Calculated properties

| Compound | Symmetry | Method | Remark | Result | experimental value |
|---|---|---|---|---|---|
| PbHgO2 | R-3m | r2SCAN+rVV10 | - | net magnetic moment 0.00 μB/atom | - |
| GdCdCrS4 | Imma | PBE | - | largest atomic moment 6.84 μB; magnetisation 0.29 T | - |
| Na3LaI3Br3 | R3 | r2SCAN+rVV10 | - | net magnetic moment 0.00 μB/atom | - |
| BaPtIn2 | Cmcm | r2SCAN | - | density 8.61 g/cm³; energy above competing phases -40 meV/atom; cohesive energy 3.91 eV/atom; states at Fermi level 0.41 per eV per atom | - |
| TiNiZn | I4mm | r2SCAN | - | net magnetic moment 0.00 μB/atom | - |
| Tb2Pt2Sn | P4/mbm | PBE | 4f moments left out | net magnetic moment 0.00 μB/atom | - |
| CsV2F6 | Imma | r2SCAN | - | formation energy -3.26 eV/atom | - |
| PbBrCl | P-62m | r2SCAN+rVV10 | - | volume 26.7 Å³/atom | - |
| Na2LiIrH6 | Fm-3m | r2SCAN | - | net magnetic moment 0.00 μB/atom | - |
| RbY2F7 | Cmmm | r2SCAN | - | volume 17.2 Å³/atom | - |
| AuAsO3 | C2/m | HSE06 | - | formation energy -0.73 eV/atom | - |
| LiFe3O5 | P21 | r2SCAN+U | - | computed band gap 2.83 eV | - |
| dolomite-type BaTi(BO3)2 | R-3 | r2SCAN+U | - | volume 12.1 Å³/atom | volume = 11.92 Å³/atom (diffraction) |
| SmCuS2 | P21/c | HSE06 | 4f levels left out | computed least direct gap 2.10 eV | - |
| UPS | P4/nmm | r2SCAN | - | energy above competing phases 12 meV/atom | - |
| ZnMoCl4 | C2/m | r2SCAN+U+rVV10 | - | volume 24.9 Å³/atom | - |
| NaZn4Sb3 | P-6m2 | r2SCAN | - | bulk modulus 36 GPa | - |
| β-Na2S2 | P63/mmc | r2SCAN | - | electronic permittivity by r2SCAN 3.66 | - |
| Rb2MgSnSe4 | I-42m | r2SCAN+rVV10 | - | volume 29.5 Å³/atom | - |
| HfSn2O6 | Pnnm | r2SCAN | - | formation energy -2.50 eV/atom | - |
| NiMnFeO4 | Imma | r2SCAN+rVV10 | - | largest atomic moment 3.54 μB; magnetisation 0.16 T; size of the spin polarisation at Fermi level 100 %; lead of parallel spins over the best other order -251 meV per magnetic atom | - |
| Cs6HgBiF2 | Fm-3m | PBEsol | - | net magnetic moment 0.05 μB/atom | - |
| LiCaFeF6 | P42nm | r2SCAN | the magnetic order is undecided | net magnetic moment 0.56 μB/atom | - |
| NaTlS | P21/m | r2SCAN+rVV10 | - | computed least direct gap 2.00 eV | - |